DFT results

LaRhAsO in P4/nmm
functional: GGA-PBEsol
bulk modulus B: 102 GPa

Si<sub>3</sub>Sn in No. 139
functional: DFT-LDA
near-Fermi-level density of states (DOS, window half-width ≈ 0.2 eV): 0.511 states/eV per atom
mean Fermi speed: 13.35 10⁵ m/s

Au<sub>2</sub>ZnSiS<sub>4</sub> in No. 31
functional: HSE
unit-cell parameter a: 7.447 Å
b lattice parameter: 7.297 Å
c-axis lattice parameter: 6.445 Å
density ρ: 5.838 g/cm3
average nearest-neighbor distance: 2.218 Å
minimum distance from S to its nearest neighbors: 2.126 Å

Cd<sub>6</sub>Te<sub>5</sub>Se in No. 157
functional: GGA-PBEsol
E<sub>f</sub>: -0.4 eV/atom

Ba2AgCuSb2 in P-6m2
functional: GGA-PBEsol
bulk modulus B: 48 GPa

Li4Si2SeS5 in P1
functional: r²SCAN
V/N: 20 Å³ per atom

intermetallic ScZrGa<sub>4</sub> in No. 216
functional: MACE-MPA-0 (machine-learned potential)
bulk modulus B: 131 GPa

LiAg<sub>3</sub>TiSe<sub>2</sub>S<sub>2</sub> in No. 35
functional: r²SCAN
density ρ: 4.555 g/cm3
average nearest-neighbor distance: 2.464 Å
unit-cell parameter a: 8.494 Å
b lattice parameter: 8.547 Å
c-axis lattice parameter: 6.030 Å
average bond length from Se to its 5 closest atoms: 2.646 Å

Pb<sub>2</sub>SnSeTe<sub>2</sub> in No. 8
functional: PET-OMat-S (machine-learned potential)
V/N: 33 Å³ per atom

tungsten digermanide in No. 139, uniaxial strain ∥ [110]: -0.5%
functional: r²SCAN
minimum optical phonon frequency ω<sub>min</sub> at the Γ point (imaginary modes negative): 167.1 1/cm

silver(I) metaphosphate in No. 12
functional: PET-OMAD-S (machine-learned potential)
minimum optical phonon frequency ω<sub>min</sub> at the Γ point (imaginary modes negative): 77.37 1/cm

zinc-blende InP in F-43m, +5.4% shear strain between [001] and [110]
functional: HSEsol
remark: without LO-TO splitting
maximum zone-center phonon frequency (no LO-TO splitting): 313 1/cm
measured: unstrained InP (zinc blende, F-43m): highest zone-centre phonon 302 cm⁻¹ (confocal micro-Raman)

Ag2Ga2SSe3 in C2, +0.8% biaxial strain in the (001) plane
functional: SevenNet-0 (machine-learned potential)
minimum optical phonon frequency ω<sub>min</sub> at the Γ point (imaginary modes negative): 32.36 1/cm

CsYCdI<sub>6</sub> (cesium yttrium cadmium iodide) in No. 149
functional: HSE
E<sub>f</sub>: -1.4 eV/atom

CO2 in R-3m, at 3 GPa
functional: rVV10
remark: without LO-TO splitting
maximum zone-center phonon frequency (no LO-TO splitting): 2253 1/cm
measured: CO2 (alpha-CO2 (cubic), Pa-3): highest zone-centre phonon 2344 cm⁻¹ (film, 65 K, infrared transmission spectroscopy)

MgSiF6 in R-3
functional: GGA-PBEsol
minimum optical phonon frequency ω<sub>min</sub> at the Γ point (imaginary modes negative): 81.74 1/cm
orientationally averaged electronic relative permittivity ε<sub>r</sub>,∞: 1.937
orientationally averaged refractive index in the long-wavelength limit: 1.392
refractive index difference n<sub>e</sub> − n<sub>o</sub>: 0.001

Mg2NiN2 in C2/m, +1.5% biaxial strain in the (001) plane
functional: r²SCAN
remark: without LO-TO splitting
maximum zone-center phonon frequency (no LO-TO splitting): 736 1/cm

intermetallic Ta<sub>2</sub>MoZn in No. 123
functional: GGA-PBEsol
ρ(300 K): 16 micro-ohm cm

MnCrAl in P4/nmm
functional: optB88-vdW+SOC
near-Fermi-level density of states (DOS, window half-width ≈ 0.2 eV): 0.838 states/eV per atom

TiCoGe<sub>2</sub>Si<sub>2</sub> in No. 160
functional: r²SCAN
ρ(300 K): 24 micro-ohm cm

MgZnTe<sub>2</sub> (magnesium zinc telluride) in No. 160
functional: DSH
calculated VBM–CBM gap: 2.7 eV

MgAu2ZnSn in P3m1
functional: GGA-PBEsol
V/N: 20 Å³ per atom

CsLiZnF<sub>6</sub> (cesium lithium zinc fluoride) in No. 149, strained +4.5% in shear between [11-20] and [1-100]
functional: r²SCAN
average nearest-neighbor distance: 2.005 Å
longest Zn–neighbour distance in the first coordination sphere: 1.906 Å

Rb<sub>5</sub>NaO<sub>2</sub>Te in No. 123
functional: GGA-PBEsol
E<sub>f</sub>: -1.0 eV/atom